DFT results

- SrC2N2S2 (C2/c), -0.8% uniaxial strain along [010]: DFT (PBEsol) volume 18.5 Å3/atom; vs experiment: unstrained SrC2N2S2 (C2/c): volume = 19.12 Å³/atom (diffraction)
- Sn₃Pb₄Si₃ (#8): MACE-MPA-0 (machine-learned potential) formation energy from the elements 0.23 eV per atom